C2H10AlB5N2O10 (Pc): calculated and measured properties

Volume. Calculations give 9.08 Å³/atom with r²SCAN+rVV10. In the lab it is 9.34 Å³/atom (293 K, diffraction).